Calculated properties

| Crystal | Space group | Case | experimental value | Method | Remark | Volume [Å³/atom] |
|---|---|---|---|---|---|---|
| rhombohedral graphite (C) | R-3m | at 4 GPa | C (R-3m) at ambient pressure: volume 8.74 Å³/atom (diffraction) | vdW-DF3-opt1 | - | 8 |
| NiAu$_2$In | No. 123 | - | - | vdW-DF2 | doubtful: it relaxed to a cell whose proportions differ from the given one's by over 8% | 20 |
| YAgTe$_2$ | No. 25 | - | - | PBE0 | - | 29 |
| ZrMnCoGe | No. 216 | (001) biaxial strain, ε = -3% | - | r2SCAN+rVV10 | - | 13 |
| Bi$_3$SbSe$_3$Te$_3$ | No. 160 | - | - | r2SCAN+D3(BJ) | - | 31 |
| LaAgPt$_2$Al$_2$ | No. 66 | - | - | GGA-PBEsol | - | 18 |
| SiSe$_2$ | No. 122 | (001) biaxial strain, ε = +1.2% | unstrained SiSe2 (Ibam): volume 28.28 Å³/atom (diffraction) | WC | - | 26 |
| Sr$_2$SF$_2$ | No. 139 | - | - | SevenNet-l3i5+D3(BJ) (machine-learned potential) | - | 19 |
| ordered AuBr$_{0.5}$I$_{0.5}$ | No. 113 | - | - | rVV10 | - | 30 |
| BaHfS$_3$ | No. 12 | - | - | r²SCAN | - | 26 |
| ordered Cd$_{0.75}$Zn$_{0.25}$S$_{0.75}$Te$_{0.25}$ | No. 6 | - | - | Stillinger-Weber (force field) | - | 26 |
| tetradymite-type Sb$_2$SeTe$_2$ | No. 166 | pressurized to 4 GPa | Sb2SeTe2 (R-3m) at ambient pressure: volume 30.32 Å³/atom (302 K, diffraction) | rVV10 | - | 30 |
| Hf$_6$N$_2$O | No. 162 | - | - | GGA-PBEsol | - | 15 |
| Rb$_2$SrCd$_2$S$_4$ | No. 12 | - | - | r²SCAN | - | 29 |
| Ag3Ga | Pm-3m | - | - | MS2 | - | 16 |
| AuSI | No. 2 | - | - | r2SCAN+D3(BJ) | - | 28 |